Compound  Space group  System  expt.  Functional  Result
MgO4SiZn  R-3  -  -  a hybrid's calculation of manganese's light (HSE06 ΔSCF on r2SCAN+U's structure, scaled to measurement)  Mn²⁺ emission energy 2.37 eV
Ge3K2PS11Sc12  P1  -  -  DFT-r2SCAN  net magnetization 0.00 μB/atom
rock salt CaTe  Fm-3m  H interstitial  -  the study of a defect (r2SCAN, against HSE06's band edges)  defect formation energy (DFE) with EF at the center of the band gap, under defect-favoring growth conditions 2.30 eV
MgCl2  P-4m2  -  -  r2SCAN+rVV10  net magnetization 0.00 μB/atom
wurtzite BeO  P6_3mc  -  band gap = 10.6 eV (wurtzite)  DFT-HSE06  calculated direct band gap 9.52 eV
SbTe2  C2/m  -  -  r2SCAN+D4  G-modulus 11 GPa; Young's modulus of elasticity 28 GPa
Ti5PtZn2  P-4m2  -  -  DFT-r2SCAN  K0 133 GPa
Bi2SF4  Cm  -  -  r2SCAN+D4  E_f -2.02 eV atom⁻¹
Al23GdO48Si5Ti  Pm  -  -  DFT-r2SCAN  D_calc 3.81 g/cm^3; cohesive energy Ec 6.42 eV atom⁻¹
Ag2SbZr5  I4/mcm  -  -  r2SCAN+rVV10  net magnetization 0.00 μB/atom
Ba2Nb4O7  I4/mmm  -  -  DFT-r2SCAN  D_calc 6.68 g/cm^3; E_hull (compound itself excluded from the hull) 60 meV atom⁻¹; cohesive energy Ec 6.52 eV atom⁻¹; DOS(EF) 0.23 per eV per atom
Cd5CuMg17S24Tl(101) surface  P1  -  -  DFT-r2SCAN  specific surface energy 0.59 J m-2
ZrNb2C2  R-3m  -  -  DFT-r2SCAN  cell volume per atom 13.7 Å³/atom
N24P7ReZn16  Pm  -  -  r2SCANh  E_f -0.49 eV atom⁻¹
P2Se6Sn2  R-3  -  -  r2SCAN+rVV10  net magnetization 0.00 μB/atom
Ca2F5HOSr  P3m1  -  -  DFT-HSE06  calculated band gap 7.63 eV